Compound & Space group & System & Functional & Remark & Result & experiment \\
\hline
BaPdI4O12 & P1, No. 1 & - & GGA-PBEsol & - & calculated VBM–CBM gap 1.94 eV & band gap 1.97 eV (UV-vis diffuse reflectance) \\
BiTlS2 & R-3m, No. 166 & - & HSE06 & - & calculated VBM–CBM gap 0.98 eV & band gap 0.4 eV \\
rock-salt EuSe & Fm-3m & - & LDA & - & cell length a 5.893 angstrom & a = 6.194 Å (cubic, 298.15 K) \\
TbScO3 & Pnma & on the r2SCAN structure & LC-ωPBE & 4f levels left out & calculated minimum direct band gap 11.94 eV & TbScO3 (Pnma): optical gap 5.61 eV (extrapolated as a direct edge, at an unstated temperature, by spectroscopic ellipsometry, on a film) \\